MS2 gives MgYAuPb (#216) a cell volume per atom of 22.8 Å³/atom.
rigid-ion Morse (force field) predicts that SnSiO4 (P21/c) has a cell volume per atom of 10.1 Å³/atom.
PET-OMAD-S (machine-learned potential) gives CdInAlO4 (#160) a cell volume per atom of 12.2 Å³/atom.
PET-OMat-S (machine-learned potential) predicts that Cd2PCl (#156) has a cell volume per atom of 29.5 Å³/atom.
PBE+D3(BJ) predicts that wurtzite InN has a cell volume per atom of 15.8 Å³/atom. Experimentally, it has a volume of 15.39 Å³/atom (diffraction).
DFT-r2SCAN predicts that HfZrO4 (I-4m2) has a cell volume per atom of 14.1 Å³/atom.
DFT-r2SCAN gives KRbAl2Ge2O8 (#143) (+1% (0001) biaxial strain) a cell volume per atom of 16.1 Å³/atom.
PBE+D3(BJ) gives TaMoS2Se2 (P3m1) (-3% biaxial strain in the (0001) plane) a cell volume per atom of 18.3 Å³/atom.
EAM (force field) predicts that Ti3Al5 (#47) (uniaxial strain ∥ [100]: +1%) has a cell volume per atom of 16.7 Å³/atom.
PET-OMat-S+D3(BJ) (machine-learned potential) predicts that CrSi2 (#181) (uniaxial strain ∥ [0001]: -1.2%) has a cell volume per atom of 11.4 Å³/atom. In experiments on unstrained CrSi2 (P6422), the volume is 12.02 Å³/atom (diffraction).
PET-MAD-S 1.6 (machine-learned potential) predicts that RbPbI2Br (#47) has a cell volume per atom of 44.7 Å³/atom.
DFT-PBE predicts that TiCoGa5 (#123) (P = 6 GPa) has a cell volume per atom of 14.8 Å³/atom.
DFT-PBE gives rock-salt RbF (#225) a cell volume per atom of 23.7 Å³/atom. As measured, it has a volume of 22.43 Å³/atom (diffraction).
SevenNet-l3i5 (machine-learned potential) gives sarcopside-type Ni3P2O8 (#14) (P = 3 GPa) a cell volume per atom of 10.7 Å³/atom. Experimentally, Ni3P2O8 (P21/c) at ambient pressure has a volume of 10.65 Å³/atom (diffraction).
DFT-PBEsol predicts that ordered Mg0.5Zn0.5O (#164) has a cell volume per atom of 9.5 Å³/atom.
DFT-PBEsol gives CsAgO (#139) a cell volume per atom of 26.3 Å³/atom. Experiment gives it a volume of 26.96 Å³/atom (diffraction).